First-principles data

LaInSe2 (Pmn21, No. 31)
functional: GGA-PBEsol
bulk modulus B: 58 GPa

ordered BaSrTiSe2.5S1.5 (P1, No. 1)
functional: MACE-MPA-0 (machine-learned potential)
bulk modulus B: 27 GPa

SrCu2O4 (Pmna, No. 53)
functional: GGA-PBEsol
bulk modulus B: 78 GPa

CsKTe (F-43m, No. 216)
functional: MACE-MPA-0+D3(BJ) (machine-learned potential)
bulk modulus B: 14 GPa

Be2SnPbPAs3 (P1, No. 1)
functional: MACE-MPA-0 (machine-learned potential)
bulk modulus B: 68 GPa

Ti2PdCu (P4/mmm, No. 123)
functional: HSE06 hybrid DFT
bulk modulus B: 157 GPa

LiBeP (F-43m)
functional: PET-OMAD-S (machine-learned potential)
bulk modulus B: 86 GPa

AlIn2N3 (Imm2, No. 44)
functional: r2SCAN meta-GGA
bulk modulus B: 161 GPa

ordered In0.8Ga0.2As (Imm2, No. 44)
functional: GGA-PBEsol
bulk modulus B: 58 GPa

Ba3SiO (Imma)
functional: GGA-PBEsol
bulk modulus B: 42 GPa

AuRhS2 (R-3m, No. 166)
functional: SevenNet-l3i5 (machine-learned potential)
bulk modulus B: 106 GPa

TlVF6 (R-3m, No. 166)
functional: GGA-PBEsol
bulk modulus B: 18 GPa

monoclinic HfO2 (P21/c)
functional: r2SCAN meta-GGA
bulk modulus B: 213 GPa
measured: bulk modulus = 195 GPa (X-ray diffraction under pressure)

ordered In0.2Ga0.2Al0.6N (Imm2, No. 44)
functional: GGA-PBEsol
bulk modulus B: 184 GPa

BaSnTeO6 (P-6c2, No. 188)
functional: GGA-PBEsol
bulk modulus B: 90 GPa

BaZrWO6 (P312, No. 149)
functional: HSE06 hybrid DFT
bulk modulus B: 92 GPa

LaZn2GaAl (Imm2, No. 44)
functional: r2SCAN meta-GGA
bulk modulus B: 80 GPa

La3CSb (Pm-3m, No. 221)
functional: PET-MAD-S 1.6 (machine-learned potential)
bulk modulus B: 63 GPa

Hf2HgI2Br2 (C2/m)
functional: PET-OMAD-S (machine-learned potential)
bulk modulus B: 15 GPa

ordered Hg0.375Zn0.625S0.875Se0.125 (P3m1, No. 156)
functional: GGA-PBEsol
bulk modulus B: 68 GPa

Ba3La (Pmm2, No. 25)
functional: PET-OMAD-S (machine-learned potential)
bulk modulus B: 11 GPa

La2PtNiB2N2 (P-4m2, No. 115)
functional: SevenNet-0 (machine-learned potential)
bulk modulus B: 164 GPa

NaSnCl3 (R3c, No. 161)
functional: GGA-PBEsol
bulk modulus B: 15 GPa

ordered Ba0.5Sr0.5NiO3 (Fm-3m, No. 225)
functional: PET-OMat-S (machine-learned potential)
bulk modulus B: 106 GPa

BeHgS2 (I-42d, No. 122)
functional: GGA-PBEsol
bulk modulus B: 77 GPa

ScInAl2N4 (P2/m)
functional: GGA-PBEsol
bulk modulus B: 223 GPa

ordered Zn0.75Cd0.25S0.5Se0.5 (Cm, No. 8)
functional: vdW-DF2
bulk modulus B: 48 GPa

MnCo4 (I4/m, No. 87)
functional: GGA-PBEsol
remark: doubtful
bulk modulus B: 202 GPa

NbNi5 (Cmmm)
functional: GGA-PBEsol
bulk modulus B: 230 GPa

ordered In0.5Al0.5N (P3m1, No. 156)
functional: GGA-PBEsol
bulk modulus B: 162 GPa

RhAl3 (Pm-3m, No. 221)
functional: PET-OMat-S (machine-learned potential)
bulk modulus B: 139 GPa

NaBeSb (P-6m2, No. 187)
functional: AM05
bulk modulus B: 35 GPa